Simulation summary

Formula, Symmetry, Theory, Volume [Å³ per atom], observed
Al9Rh2, P21/c, r2SCAN, 15.9, volume = 16.11 Å³/atom (diffraction)